compound  space group  system  functional  remark  result  measured
Hf2NbCN2  No. 164  -  SevenNet-0 (machine-learned potential)  -  heat of formation -1.28 eV/atom  -
Zr2CoAuIn  No. 65  -  DFT-PBEsol  -  V/N 18.2 A^3/atom  -
SnSi3C2Ge2  No. 25  -  r2SCAN+rVV10  -  theoretical bandgap 0.00 eV  -
PtNiAl3  P3m1  -1% biaxial strain in the (11-20) plane  optB88-vdW  -  electronic DOS in a window of about ±0.2 eV centered on the Fermi energy 0.208 states/eV per atom  -
pyrochlore Cd2Ta2O7  -  +3% biaxial strain in the (001) plane  DFT-PBEsol  -  mean in-plane stress σ_∥ (positive = tensile) 8.046 GPa  -
Mg2Zn3O5  Immm  at 4 GPa  DFT-PBEsol  -  theoretical E_g^dir 0.676 eV  Zn0.6Mg0.4O (alloy, wurtzite, P63mc): optical gap 4.35 eV (film, 298 K, direct-gap plot, excitonic edge, barrier layer, optical transmittance)
low quartz (SiO2)  -  -1% biaxial strain in the (0001) plane  DFT-PBEsol  without LO-TO splitting  highest optical phonon frequency at Γ 1138 cm-1  unstrained SiO2 (P3221): highest zone-centre phonon 1157 cm⁻¹ (1.5 K, infrared reflectivity fit)
TaNbCo6  No. 187  -2.4% uniaxial strain along [0001]  DFT-PBEsol  -  lattice parameter a 5.130 angstrom; cell parameter along the c axis 3.994 angstrom; mass density 11.44 g/cm^3; average nearest-neighbour interatomic distance 2.450 angstrom; shortest Ta–neighbor distance in the first coordination shell 2.538 angstrom; longest center-to-vertex distance in the Ta coordination polyhedron 2.566 angstrom  -